orthorhombic-I ZrO2, (001)-plane biaxial strain: +1.6%, cell clamped out of plane by r2SCANh -> theoretical band gap 4.97 eV [measured: unstrained ZrO2 (phase not stated): band gap 5.8 eV]
Pd2AuAgSn4 (P-3m1), ε = +1.5% along [0001], all other strain components zero by DFT-HSE06 -> theoretical band gap 0.00 eV
Tl2SiS3 (C2/m) by HSE12s -> theoretical band gap 2.72 eV [measured: Tl2SiS3 (P-1): band gap 2.6 eV]
C26H10N4 (P-1), at 2 GPa by r2SCAN50 (remark: doubtful: the k-mesh, or the interpolation on it, may be too coarse) -> theoretical band gap 2.42 eV
InGaZnO4 (R3m), (11-20) plane strained biaxially by +3% by DSH -> theoretical band gap 3.70 eV [measured: unstrained InGaZnO4 (R-3m): band gap 3.5 eV (single crystal)]
Sr2SiO4 (I4/mmm) by DFT-HSE06 -> theoretical band gap 5.80 eV
Ba4Zn2PNAs2 (Pm), (001)-plane biaxial strain: -1.5%, cell clamped out of plane by DFT-HSE06 -> theoretical band gap 1.10 eV
orthorhombic GeSe, +0.75% [010] uniaxial strain by QSGW -> theoretical band gap 1.46 eV [measured: unstrained GeSe (Pnma): band gap 1.13 eV (single crystal, room-temperature absorption)]
chalcopyrite ZnGeAs2 (I-42d) by vdW-DF-C09 -> theoretical band gap 0.00 eV [measured: band gap 1.15 eV]
MoSe2 (C2/m) by DFT (LDA) -> theoretical band gap 0.00 eV [measured: MoSe2 (P63/mmc): band gap 1.09 eV (indirect, bulk)]
C10H14MgN4O8 (P-1), (001) plane strained biaxially by +0.75% by HSE06+D3 -> theoretical band gap 4.82 eV
IrSiP (Pmn21), (010) plane strained biaxially by -0.75% by DFT-r2SCAN -> theoretical band gap 0.00 eV
Ta3TiMn8Al4 (Pm-3m) by DFT-r2SCAN (remark: doubtful) -> theoretical band gap 0.00 eV
Re6CoNi (P-6m2) by SCAN -> theoretical band gap 0.00 eV
SrCu2O2 (I41/amd), +0.75% [110] uniaxial strain by DFT-HSE06 -> theoretical band gap 3.25 eV [measured: SrCu2O2 (I41/amd): band gap 3.2 eV (p-type)]
MnPd (P4/mmm), pressure: 12 GPa by DFT-HSE06 (remark: not the ground state) -> theoretical band gap 0.00 eV
Ba2CuNi3P8 (P-4m2) by DFT-HSE06 -> theoretical band gap 0.00 eV
Mn4Si7 (P-4c2), +1.6% [001] uniaxial strain by HISS -> theoretical band gap 1.45 eV [measured: unstrained Mn4Si7 (P-4c2): band gap 0.6 eV (from intrinsic conduction above 500 C, compositions MnSi1.73 to MnSi1.75)]
NbVI6 (P-31m), -1.5% uniaxial strain along [11-20] by DFT (LDA) -> theoretical band gap 0.00 eV
Cd3Sn2Se2Te3 (C2/m) by r2SCAN+SOC -> theoretical band gap 0.00 eV
Ta3FeCo7Sn (R3m), at 12 GPa by DFT-r2SCAN -> theoretical band gap 0.00 eV
LiGaMn2O6 (R3), spin polarisation off by DFT-r2SCAN -> theoretical band gap 0.00 eV
MnCoLi2 (P4/mmm) by DFT-HSE06 -> theoretical band gap 0.00 eV
hexagonal ZrO, pressure: 15 GPa by DFT-HSE06 -> theoretical band gap 0.00 eV
Ge3S2Te4 (P3m1), lattice parameters set to Hf3S2Te4 values by rev-vdW-DF2 -> theoretical band gap 0.00 eV
Zn2Mg3S4Se (R3m) by DFT-HSE06 -> theoretical band gap 3.19 eV
CsRbK2Pt2Te4 (C2), (010) plane strained biaxially by -0.5% by DD-r2SCANH+SOC -> theoretical band gap 1.94 eV
AlIn5N5As (P-6m2) by HLE17 -> theoretical band gap 0.00 eV
Cs2Hg2S3 (C2/m) by r2SCAN+D3(BJ) -> theoretical band gap 0.92 eV
Li5HCl4 (I4/mmm) by DFT-HSE06 -> theoretical band gap 5.81 eV
RbMnS2 (I-4m2) by DFT-HSE06 (remark: not the ground state) -> theoretical band gap 0.00 eV
V6Cr5Tl (Immm) by HISS -> theoretical band gap 0.00 eV